Calculated properties

[DFT-PBEsol] cubic calcium technetium fluoride CaTcF6 [Fm-3m], (001) surface plane, 8.3 Å thick film: WF = 5.48 eV
[PET-OMat-S (machine-learned potential)] rhombohedral potassium gold phosphide K5AuP2 [R-3m]: formation enthalpy = -0.38 eV atom⁻¹
[LAK] Sb2SeTe2, neutral Te-on-Sb antisite (next to 2 Se and 4 Te) in a sheet, 20-atom cell, from the pure elements (remark: doubtful: it includes the strain energy of another functional's geometry): ΔEf = 1.10 eV
[DFT-PBEsol] cubic potassium silver zirconium selenide KAg3ZrSe4 [P-43m]: elastic constant C44 = 0.49 GPa, Hill-averaged Poisson ratio = 0.453
[DFT-r2SCAN] LaPdGeN [P4/nmm]: DOS within ~0.4 eV of EF = 0.364 states/eV per atom
[SevenNet-0 (machine-learned potential)] monoclinic potassium titanium oxide KTi3O6 [P21/m]: formation enthalpy = -2.87 eV atom⁻¹
[PBEsol+DMFT] tetragonal manganese mononitride [I4/mmm]: largest local d moment surviving at long times in the paramagnet = 3.274 Bohr magnetons, largest instantaneous d-shell magnetic moment = 3.529 Bohr magnetons
[vdW-DF3-opt1] tetragonal Ti-Nb compound Ti8Nb [I4/mmm], (110) surface plane, 12.3 Å thick film: WF = 4.32 eV
[rVV10] trigonal ordered TaMoS1.5Se2.5 [P3m1], S(Mo)^{0} defect (site 1 of 2), vs. pure elements, 36 atoms/cell: ΔEf = 4.70 eV
[DFT-PBEsol] tetragonal chromium palladium antimonide Cr2Pd9Sb [P4/mmm], V(Pd)^{0} defect (site 4 of 4), simulation box of 24 atoms: DOS within ~0.4 eV of EF = 0.960 states/eV per atom, spin polarization around the Fermi energy = 49.61 %, net magnetic moment of the simulation cell (spin only) = 12.05 Bohr magnetons, largest local magnetic moment (spin contribution) = 3.025 Bohr magnetons
[DFT-PBEsol] tetragonal gadolinium iron boride GdFe2B2 [I4/mmm]: total magnetic moment per atom = 1.63 Bohr magnetons per atom
[HSE03] monoclinic ordered Hf0.5Ti0.5NbO4 [C2], V(O)^{0} defect (next to 2 Nb and 1 Ti), simulation box of 36 atoms (remark: doubtful): net magnetic moment of the simulation cell (spin only) = 1.98 Bohr magnetons
[DFT-PBEsol] orthorhombic Ca-Ag-Ga compound Ca2AgGa5 [Cmcm]: a-axis length = 4.234 Å, lattice parameter b = 16.66 Å, cell length c = 9.121 Å, volumetric mass density = 5.540 g/cm^3, average nearest-neighbor distance = 2.697 Å, min. internuclear distance = 2.524 Å
[vdW-DF2] rhombohedral Fe-Co-Al compound Fe4CoAl2 [R-3m], (0001) surface plane, 17.3 Å thick film: WF = 4.70 eV
[DFT-HSE06] In3Al3As4Sb2 [C222], neutral Sb vacancy, 24-atom cell, from the pure elements (remark: doubtful: it includes the strain energy of another functional's geometry): ΔEf = 3.01 eV
[DFT-PBEsol] trigonal lead aluminum zirconium oxide PbAl2ZrO6 [P-3m1]: hole eff. mass (directional harmonic avg.) = 1.431 m_e, Voigt–Reuss–Hill shear modulus = 59.16 GPa, VRH Young's modulus = 158.2 GPa, elastic constant C11 = 200.8 GPa, elastic constant C12 = 113.3 GPa
[DFT-HSE06] GeSi3C3Sn [P3m1], neutral Si-on-Ge antisite (site 1 of 2), 48-atom cell, from the pure elements (remark: doubtful: it includes the strain energy of another functional's geometry): ΔEf = -0.36 eV
[HSE06+D3] tetragonal vanadyl molybdate [P4/n]: a-axis length = 6.611 Å, cell length c = 4.445 Å [lab value: a = 6.608, c = 4.265 Å (diffraction)]
[DFT-PBEsol] Sc6SiSe5, (010) surface slab, approx. thickness: 12 Å, orientation: {110} (parent cubic basis): DOS within ~0.2 eV of EF = 0.606 states/eV per atom
[DFT-PBEsol] Nb-Rh compound NbRh, (101) surface slab, ca. 11 Å thick, outermost niobium exchanged for zirconium: DOS within ~0.2 eV of EF = 0.855 states/eV per atom
[r²SCAN+rVV10] trigonal ordered Ta0.5Nb0.5WSe4 [P3m1], Mo(W) defect (site 2 of 2), 1/8 substitution: ΔE_sub = -0.46 eV
[PET-MAD-S 1.6 (machine-learned potential)] hexagonal magnesium ruthenium arsenide MgRuAs [P-62m]: formation enthalpy = -0.45 eV atom⁻¹
[HSE06+D3] rhombohedral Te2As2Se [R-3m]: a-axis length = 3.925 Å, cell length c = 29.26 Å, volumetric mass density = 6.178 g/cm^3, average nearest-neighbor distance = 2.781 Å, avg. interlayer spacing = 9.754 Å
[HISS+SOC] rhombohedral MgPb3S2Se2 [R3m], (11-20) surface plane, 10.3 Å thick film: calculated band gap = 0.90 eV